First-principles data

* CdZnGe2O4 [Cm]: PBE electron band mass 0.38 m_0
* ordered Ga0.6Al0.4N [No. 160], +1.5% biaxial strain parallel to (0001): r²SCAN+rVV10 electron band mass 0.22 m_0
* WMoO6 [P4/nmm]: MS2 (remark: doubtful: the gap is so narrow that the bands may be inverted) electron band mass 0.23 m_0
* SnSiO4 [Cmmm], +2% biaxial strain in the (001) plane, other dimensions held: PBEsol+D3(BJ) electron band mass 0.25 m_0
* B4N7Sb3 [No. 8], under an applied pressure of 2 GPa: r²SCAN+rVV10 (remark: doubtful: the gap is so narrow that the bands may be inverted) electron band mass 0.25 m_0
* In3GaS4 [Pm]: r²SCAN+D3(BJ) electron band mass 0.21 m_0
* BaO6PbTi2 [No. 25], +1.6% biaxial strain parallel to (010): PBEsol (remark: doubtful) electron band mass 0.71 m_0
* Cu2S [No. 96], +1% uniaxial strain parallel to [110]: r²SCAN electron band mass 0.28 m_0
* PbSb2O6 [P-31m]: rev-vdW-DF2 electron band mass 0.39 m_0
* rhombohedral double perovskite Ba2BiO6Ta, +1% biaxial strain parallel to (0001): PBEsol electron band mass 0.47 m_0
* γ-CuI [F-43m], -0.75% biaxial strain in the (111) plane: LDA electron band mass 0.13 m_0 [experiment: unstrained CuI (F-43m): electron mass = 0.3 m_e (quoted handbook value)]
* HfO6Sr2Ti [No. 123], +3% uniaxial strain parallel to [100]: PBEsol electron band mass 0.62 m_0
* BaCa2Sn2Sr [No. 31], under +1.8% shear between [001] and [100]: PBEsol (remark: doubtful: the gap is so narrow that the bands may be inverted) electron band mass 0.19 m_0
* Al2InO6Sc [No. 164], under an applied pressure of 9 GPa: TPSS electron band mass 0.44 m_0
* Ba2GaO6Ta [No. 123]: r²SCAN (remark: doubtful) electron band mass 0.46 m_0
* ordered Hf0.25Ti0.75O2 [No. 71], +0.75% biaxial strain parallel to (001): PBEsol (remark: doubtful) electron band mass 1.01 m_0